Experimentally, PdTe2 (P-3m1) has a volume of 23.90 Å³/atom (113 K, diffraction). We ran revPBE on PdTe2 in P-3m1 and found that its volume per atom is 26.2 Å³ per atom.

When unstrained Cs2TiCl6 (Fm-3m) is measured, the volume is 29.64 Å³/atom (diffraction). We ran PBEsol on Cs2TiCl6 in Fm-3m (+1.6% biaxial strain in the (001) plane) and found that its volume per atom is 29.8 Å³ per atom.

In the lab, TiCu (P4/nmm) shows a volume of 14.22 Å³/atom (diffraction). When γ-TiCu is calculated with rev-vdW-DF2, the volume per atom is 14.3 Å³ per atom.

We ran optB88-vdW on As1 Ga1 In1 Sb1 in P4mm and found that its volume per atom is 27.9 Å³ per atom.

When cubic Ti3Sb is calculated with PET-OMAD-S (machine-learned potential), the B0 is 111 GPa.

When InBN2 in P-4m2 (-2% biaxial strain in the (001) plane) is calculated with PBEsol, the theoretical Eg is 0.70 eV.

Experiment gives unstrained NaCl (Fm-3m) a volume of 22.43 Å³/atom (298 K, diffraction). We ran r2SCAN on rock-salt NaCl in Fm-3m ((001) plane strained biaxially by -0.75%) and found that its volume per atom is 21.7 Å³ per atom.

Experiment gives KBr (rock-salt, Fm-3m) at ambient pressure a band gap of 7.5 eV (approximate). When rock-salt potassium bromide in Fm-3m (external pressure of 1.5 GPa) is calculated with GW (G0W0 from LDA), the theoretical Eg is 7.19 eV.